First-principles data

According to r2SCAN, wurtzite ZnTe (P63mc) (+3% biaxial strain in the (11-20) plane) has a V/N of 29.8 Å^3/atom. Experimentally, unstrained ZnTe (P63mc) has a volume of 27.59 Å³/atom (diffraction).
According to PET-OMAD-S (machine-learned potential), GaKTe<sub>2</sub> (I4/mcm) has a V/N of 30.8 Å^3/atom.
According to PBEsol, ScGe (P21/m) has a V/N of 18.6 Å^3/atom.
At the PBEsol level, Rb2KNbO4 (I-42m) shows a V/N of 23.0 Å^3/atom.
At the PBEsol level, Ag<sub>2</sub>AuIn (P4/mmm) shows a V/N of 17.8 Å^3/atom.
According to r2SCAN, CaFe<sub>2</sub>Ge<sub>4</sub>Ir<sub>2</sub>Sr (C222) has a V/N of 18.2 Å^3/atom.
According to HSE06, Pb<sub>4</sub>S<sub>2</sub>SeTe (P4mm) (+4.5% [100] uniaxial strain) has a V/N of 30.3 Å^3/atom.
At the r2SCAN level, AlCa<sub>2</sub>O<sub>6</sub>Ta (Fm-3m) shows a V/N of 11.3 Å^3/atom.
At the r2SCAN level, Cd<sub>4</sub>Mg<sub>2</sub>Se<sub>7</sub>Zn (R3m) shows a V/N of 27.2 Å^3/atom.
At the AM05 level, Co<sub>2</sub>CuMg<sub>3</sub> (Cmmm) shows a V/N of 13.8 Å^3/atom.
At the mBEEF level, ILi<sub>2</sub>O<sub>6</sub>Y (R-3) (at a pressure of 12 GPa) shows a V/N of 10.6 Å^3/atom.
According to SevenNet-l3i5 (machine-learned potential), Ba2ZrTiN4 (P4mm) has a V/N of 17.5 Å^3/atom.